First-principles data

At the HISS level, Al2MoNi (Cmmm) shows a DOS within ~0.4 eV of EF of 0.279 states/eV per atom.
At the r2SCAN level, La6MoO12 (R-3) (+1.5% biaxial strain in the (10-10) plane, other dimensions held) shows a strain energy Es of 6.296 meV/atom and a mean biaxial stress (tension positive) of 4.040 GPa.
At the r2SCAN level, Hf4ZrN4 (I4/m) shows a DOS within ~0.2 eV of EF of 0.410 states/eV per atom, a Voigt–Reuss–Hill shear modulus of 126.5 GPa, a VRH-averaged elastic modulus E of 322.3 GPa, an elastic tensor component C11 of 410.7 GPa, an elastic tensor component C12 of 121.1 GPa and an elastic tensor component C13 of 168.2 GPa.
At the mTASK level, Sn4SSe3 (R-3m) (on the lattice of Pb4SSe3) shows a computed Eg (direct) of 0.229 eV. As measured, unstrained Sn4SSe3 (alloy, Pnma) has a band gap of 0.94 eV (300 K).
At the HSE06 level, LuAgOS (Cmme) shows a CBM effective mass of 0.75 m_0.
At the r²SCAN+D3(BJ) level, β-vanadia (P2_1/m) (-2.4% biaxial strain in the (001) plane) shows a longest O bond length in the first coordination shell of 1.864 Å and an ε⊥ (normal to the (001) plane) of 3.411 %.
At the r²SCAN+D3(BJ) level, GaPSe4 (P-42c) (at 0.5 GPa) shows a lowest ω_opt(Γ) (< 0 if imaginary) of 48.65 cm⁻¹.
At the PBEsol+D3 level, Sr2ZnO2ClBr (I4mm) shows a volume per atom of 18.1 A^3/atom.
At the PBEsol level, CaCuO2 (P4/mmm) (-0.8% biaxial strain in the (110) plane) shows a volume per atom of 11.3 A^3/atom.
According to rev-vdW-DF2, Ag2CuTaTe4 (P-42m) (at 1.5 GPa) has a volume per atom of 29.3 A^3/atom.
According to HSE06, CaF2-type platinum dialuminide (-1.2% uniaxial strain along [111]) (remark: without LO-TO splitting) has an ω_max(Γ) of 300 cm⁻¹.
At the HISS level, ordered AlP0.5As0.5 (P3m1) shows a lowest ω_opt(Γ) (< 0 if imaginary) of 52.78 cm⁻¹.
According to PBEsol, Sr2GeSe4 (Ama2) has a volume per atom of 28.2 A^3/atom. Experimentally, it has a volume of 28.70 Å³/atom (diffraction).
At the PET-MAD-S 1.6 (machine-learned potential) level, MgHg2Se3 (P6_3mc) shows a formation energy of -0.65 eV atom⁻¹.
At the HSE06 level, Ge5Si (Imm2) shows a volume per atom of 22.4 A^3/atom.
According to r²SCAN+SOC, ordered Sr2Si0.5Ge0.5O4 (F222) has a computed Eg (direct) of 4.436 eV.